Relaxed structures from a DFT study of ZnO (P63mc) with Ta on 6.25% of the Zn sites (2.6×10²¹ cm⁻³); periodic array of neutral dopants, at the undoped r2SCAN lattice

They can include metastable forms, forms that only their symmetry keeps from distorting, and reference structures, such as a clean host or a free molecule. Many lattices were held, and may come from another functional.

A doped cell (16 O, 1 Ta and 15 Zn atoms), relaxed in r2SCAN on the undoped crystal's lattice:
32
Lattice="6.471 0 0 3.2355 5.604 0 0 0 10.4233" pbc="T T T"
Zn 3.164 1.827 0.022
Zn 6.495 1.76 0.13
Zn 4.772 4.745 0.13
O 7.951 4.59 1.751
O 3.227 1.863 1.948
O 6.441 1.824 2.071
O 4.801 4.666 2.071
Zn 4.828 0.867 2.605
Zn 3.165 3.748 2.605
Zn 6.393 3.691 2.608
Zn 1.609 0.929 2.663
O 1.607 0.928 4.614
O 4.867 0.916 4.565
O 6.49 3.747 4.561
O 3.227 3.757 4.565
Zn 3.234 1.867 5.104
Zn 6.478 1.896 5.191
Zn 4.881 4.662 5.191
Zn 8.075 4.662 5.216
O 3.233 1.866 7.09
O 6.53 1.968 7.196
O 4.969 4.671 7.196
O 8.153 4.707 7.219
Zn 4.892 1.026 7.54
Zn 3.334 3.724 7.54
Zn 1.636 0.945 7.746
Zn 6.547 3.78 7.952
O 4.77 0.955 9.608
O 3.212 3.653 9.608
O 1.618 0.934 9.726
O 6.449 3.723 10.08
Ta 8.263 4.77 10.178

A doped cell (TaZn15O16, net moment 1.7 μB), relaxed in r2SCAN on the undoped crystal's lattice:
{"group": "P3m1", "cell": {"a": 6.471, "c": 10.423}, "sites": [["O", "1b", "1/3", "2/3", 0.4412], ["O", "1b", "1/3", "2/3", 0.9416], ["O", "1c", "2/3", "1/3", 0.1673], ["O", "1c", "2/3", "1/3", 0.7147], ["O", "3d", 0.1659, 0.3319, 0.1952], ["O", "3d", 0.1689, 0.3379, 0.6872], ["O", "3d", 0.3163, 0.1581, 0.9383], ["O", "3d", 0.3403, 0.1702, 0.4425], ["Ta", "1c", "2/3", "1/3", 0.9673], ["Zn", "1b", "1/3", "2/3", 0.254], ["Zn", "1b", "1/3", "2/3", 0.7508], ["Zn", "1c", "2/3", "1/3", 0.5116], ["Zn", "3d", 0.167, 0.3341, 0.4962], ["Zn", "3d", 0.1697, 0.3395, 0.0096], ["Zn", "3d", 0.3186, 0.1593, 0.7406], ["Zn", "3d", 0.3395, 0.1697, 0.2532]]}

A doped cell (16 O, 1 Ta and 15 Zn atoms), relaxed in r2SCAN on the undoped crystal's lattice:
32
Lattice="6.471 0 0 3.2355 5.604 0 0 0 10.4233" pbc="T T T"
Zn 6.468 1.89 0.01
Zn 3.151 1.842 0.096
Zn 4.846 4.892 0.186
O 8.122 4.647 1.799
O 3.206 1.867 2.028
O 6.479 1.87 1.967
O 4.845 4.727 2.109
Zn 4.855 0.951 2.554
Zn 3.253 3.727 2.645
Zn 6.459 3.729 2.588
Zn 1.596 0.984 2.713
O 4.806 1.007 4.462
O 6.413 3.753 4.515
O 3.145 3.787 4.582
O 1.593 0.966 4.661
Zn 6.419 1.886 5.141
Zn 3.213 1.92 5.195
Zn 4.788 4.686 5.172
Zn 8.01 4.746 5.275
Zn 4.869 0.611 7.207
O 3.283 1.813 7.201
O 6.406 1.891 7.165
Zn 6.674 3.859 7.203
O 4.89 4.683 7.192
Zn 1.582 0.976 7.733
Zn 3.531 3.565 7.889
O 8.239 4.298 8.326
O 1.581 1.016 9.727
O 4.811 0.929 9.947
O 3.356 3.746 10.118
O 6.403 3.821 10.122
Ta 8.087 4.664 10.202

A doped cell (TaZn15O16), relaxed in r2SCAN on the undoped crystal's lattice:
{"group": "P3m1", "cell": {"a": 6.471, "c": 10.423}, "sites": [["O", "1b", "1/3", "2/3", 0.4461], ["O", "1b", "1/3", "2/3", 0.9337], ["O", "1c", "2/3", "1/3", 0.1826], ["O", "1c", "2/3", "1/3", 0.8031], ["O", "3d", 0.165, 0.3301, 0.6891], ["O", "3d", 0.1688, 0.3377, 0.1974], ["O", "3d", 0.3303, 0.1651, 0.9746], ["O", "3d", 0.3342, 0.1671, 0.4373], ["Ta", "1c", "2/3", "1/3", 0.9897], ["Zn", "1b", "1/3", "2/3", 0.259], ["Zn", "1b", "1/3", "2/3", 0.7432], ["Zn", "1c", "2/3", "1/3", 0.5133], ["Zn", "3d", 0.1664, 0.3327, 0.4949], ["Zn", "3d", 0.1755, 0.351, 0.0101], ["Zn", "3d", 0.3284, 0.1642, 0.2524], ["Zn", "3d", 0.3617, 0.1809, 0.7028]]}

A doped cell (16 O, 1 Ta and 15 Zn atoms, net moment 1.2 μB), relaxed in r2SCAN on the undoped crystal's lattice:
32
Lattice="6.471 0 0 3.2355 5.604 0 0 0 10.4233" pbc="T T T"
Zn 6.603 1.792 0.122
Zn 3.215 1.879 0.054
Zn 4.834 4.683 0.054
O 8.068 4.682 1.676
O 3.237 1.887 1.992
O 6.46 1.874 2.041
O 4.837 4.659 1.992
Zn 1.629 0.927 2.624
Zn 4.83 0.92 2.628
Zn 3.187 3.764 2.594
Zn 6.471 3.763 2.628
O 1.624 0.93 4.573
O 4.843 0.904 4.593
O 3.181 3.768 4.566
O 6.492 3.76 4.593
Zn 3.223 1.888 5.145
Zn 6.479 1.863 5.127
Zn 4.829 4.671 5.145
Zn 8.077 4.677 5.304
O 6.504 1.849 7.12
O 3.214 1.884 7.138
O 4.829 4.681 7.138
O 8.062 4.685 7.467
Zn 4.852 1.032 7.643
Zn 6.386 3.688 7.643
Zn 3.276 3.713 7.733
Zn 1.631 0.926 7.775
O 1.672 0.903 9.756
O 4.944 1.04 9.753
O 6.425 3.604 9.753
O 3.185 3.765 9.798
Ta 7.922 4.766 10.075
